Computed values

Calculations on orthorhombic ZnWO₃ [#70] with r2SCAN+U yield a compression modulus of 162 GPa.
Calculations on trigonal KTaS₄ [#144] with DFT-r2SCAN yield an E_form of -1.0 eV/atom.
With DFT-r2SCAN, we obtain for tetragonal GaHf₃N₅ [#119] (remark: the magnetic order is undecided) a net spin moment of 0.0 μB per atom.
Calculations on Sn2Ge [R3m] with DFT-r2SCAN yield an E_form of 0.0 eV/atom.
With HSE06 with spin-orbit coupling, we obtain for orthorhombic Ba₂Sr₄PbSnO₂ [#65] a HSE06+SOC band gap of 0.00 eV.
Calculations on triclinic Ru₂SO₆ [#1] with r2SCAN+rVV10 yield a net spin moment of 0.0 μB per atom.
Calculations on monoclinic Bi₂Nb₄O₁₃ [#5] with r2SCAN+rVV10 yield a computed direct gap E_g^dir of 3.17 eV.
Calculations on orthorhombic LaYSc₂O₆ [#26] with DFT-r2SCAN yield a V/N of 13 Å^3/atom.
With DFT-r2SCAN, we obtain for TiVN2 [P63/mmc] a largest atomic magnetic moment of 1.12 μB, a saturation magnetic polarisation J_s of 0.00 T, an absolute value of the spin polarization at E_F of 0.00 % and an E(lowest non-FM order) − E(FM) of -119.3 meV per magnetic atom.
Calculations on triclinic AgMoPO₄F₂ [#2] with r2SCAN+rVV10 yield an E_form of -2.1 eV/atom.
Calculations on trigonal MnFeF₆ [#147] with r2SCAN+U yield a computed direct gap E_g^dir of 1.57 eV.
With DFT-HSE06, we obtain for KNiMoO4F [C2/c] a computed bandgap energy of 4.7 eV.
With DFT-r2SCAN, we obtain for monoclinic CuIn₂GeO₆ [#14] a D_calc of 7.02 g/cm³, a formation energy ΔE_cp relative to the most competing phases of 48 meV per atom and a crystal binding energy relative to isolated atoms of 4.54 eV/atom.
With DFT-PBEsol, we obtain for the orthorhombic LuFeGe₂ (170) surface [#63] (spin-unpolarized) a WF of 4.4 eV.
Calculations on hexagonal aluminum diboride (AlB₂) [#191] (spin-unpolarized) with DFT-r2SCAN yield a computed bandgap energy of 0.0 eV.
With DFT-r2SCAN, we obtain for the monoclinic Cu₃O₄ (100) surface [#14] a WF of 6.0 eV.
Calculations on BeSi2O5 [Pnma] with DFT-r2SCAN yield a shear modulus G of 130 GPa and an E of 321 GPa.
Calculations on trigonal W₃Sn₂ [#164] with DFT-r2SCAN yield a D_calc of 11.29 g/cm³, a formation energy ΔE_cp relative to the most competing phases of 75 meV per atom, a crystal binding energy relative to isolated atoms of 6.01 eV/atom and a total DOS at the Fermi energy of 0.27 per eV per atom.
Calculations on tetragonal Co₅Ti₇N₆ [#123] with DFT-r2SCAN yield a net spin moment of 0.4 μB per atom.
With r2SCAN+U+rVV10, we obtain for CuMoO4 [Pnma] a V/N of 13 Å^3/atom. Experimentally, CuMoO4 (P-1) has a volume of 12.68 Å³/atom (diffraction).
Calculations on tetragonal Zn₂GeS₄ [#82] with DFT-HSE06 yield a computed bandgap energy of 3.1 eV.
With DFT-r2SCAN, we obtain for monoclinic magnesium metagermanate (MgGeO₃) [#11] a D_calc of 4.01 g/cm³, a formation energy ΔE_cp relative to the most competing phases of 216 meV per atom and a crystal binding energy relative to isolated atoms of 4.96 eV/atom. In experiments on MgGeO3 (ilmenite, R-3), the density is 4.97 g/cm³.
With DFT-r2SCAN, we obtain for triclinic SrV₃In₅ [#2] a net spin moment of 0.0 μB per atom.
With DFT-r2SCAN, we obtain for Zr2GeO6 [Pbcn] a net spin moment of 0.0 μB per atom.
Calculations on MnF [R-3m] with DFT-HSE06 yield a V/N of 15 Å^3/atom.
Calculations on orthorhombic Ir₂OS₃ [#62] with r2SCAN+rVV10 yield a net spin moment of 0.0 μB per atom.
Calculations on the orthorhombic MgZn₂Se₃ (310) surface [#36] with DFT-r2SCAN yield a surface energy of 0.4 J m⁻².
Calculations on Bi2WTe5 [P3] with r2SCAN+rVV10 yield a computed bandgap energy of 0.0 eV.
With DFT-r2SCAN, we obtain for tetragonal BiTi₃N₃ [#129] (spin-unpolarized) a shear modulus G of 69.6 GPa and an E of 171 GPa.
Calculations on rhombohedral AuRhS₂ [#166] with DFT-r2SCAN yield a V/N of 19 Å^3/atom.
With DFT-r2SCAN, we obtain for BaGa5Si3 [P-1] a net spin moment of 0.0 μB per atom.
Calculations on triclinic Bi₂NiS₅ [#2] with r2SCAN+rVV10 yield a V/N of 23 Å^3/atom.